DFT results

AuCuSn<sub>2</sub> (010) surface (Imm2), 16.0 Å thick film
functional: r2SCAN meta-GGA
density of states N(E) averaged over approximately E<sub>F</sub> ± 0.2 eV: 0.428 states/eV per atom

Ga3Al2As5 (Cm)
functional: DFT-LDA
mean interatomic distance between arsenic and its 4 nearest neighbouring atoms: 2.436 Å

Ti<sub>2</sub>WSi<sub>6</sub> (001) surface (C222), 12.9 Å thick film
functional: r2SCAN meta-GGA
density of states N(E) averaged over approximately E<sub>F</sub> ± 0.2 eV: 0.573 states/eV per atom

Pt<sub>2</sub>Ge<sub>3</sub> (100) surface (Pnma), 8.2 Å thick film
functional: r2SCAN meta-GGA
density of states N(E) averaged over approximately E<sub>F</sub> ± 0.2 eV: 0.554 states/eV per atom

YScInN<sub>3</sub> (P3m1), neutral N self-interstitial (N<sub>i</sub>), 24-atom cell, μ<sub>i</sub> = μ<sub>i</sub>(pure element)
functional: DFT (PBEsol)
formation energy: 2.7 eV

NbSSe (P6<sub>3</sub>mc)
functional: r2SCAN meta-GGA
remark: doubtful: it includes the strain energy of another functional's geometry
E<sub>form</sub>: -1.1 eV per atom

face-centered cubic Co, Cu at a substitutional site (CuCo), 1 of 27 replaced
functional: DFT (PBE)
lattice parameter a: 3.519 Å
average distance from the dopant site to its 12 nearest neighbors: 2.514 Å
relative change in volume per atom: 0.325 %

TiCo<sub>2</sub>Hg (110) surface (Fm-3m), 6.4 Å thick film
functional: r2SCAN meta-GGA
vacuum work function: 4.6 eV

BiSb (11-20) surface (R3m), 4.4 Å thick film
functional: LAK
electron affinity (EA): 4.2 eV

diaspore (HAlO<sub>2</sub>), (010)-oriented surface, 7.1 Å thick film
functional: MACE-MPA-0 (machine-learned potential)
surface energy per unit area: 1.6 J m-2
observed: HAlO2 (boehmite, Cmcm): mean surface energy = 0.5 J/m²

LiZnP (F-43m)
functional: PET-OMat-S (machine-learned potential)
average volume per atom: 16 Å^3/atom
observed: volume = 16.08 Å³/atom (diffraction)

β-Ga<sub>2</sub>Se<sub>3</sub> (Cc), Si on the Ga site (SiGa) (site 1 of 2), 25% Si doping
functional: DFT (PBE)
calculated widest DOS gap near the Fermi level E<sub>F</sub>: 0.413 eV
calculated gap between the highest occupied and lowest unoccupied levels: 0.000 eV
observed: undoped Ga2Se3 (β, Cc): band gap = 1.96 eV (300 K, indirect, electroabsorption)